Calculated properties

Measurements on SiO2 (P42/mnm) find an optical gap of 8.75 eV (single crystal, 290 K, optical absorption threshold). We ran r2SCAN meta-GGA on orthorhombic tridymite (SiO2) (C2221) and found that its calculated smallest direct gap is 6.280 eV.
We ran DFT (PBE) on a freestanding sheet of BiSbSe2I2 (Pmc2_1, orthorhombic) (1L) and found that its calculated smallest direct gap is 1.592 eV.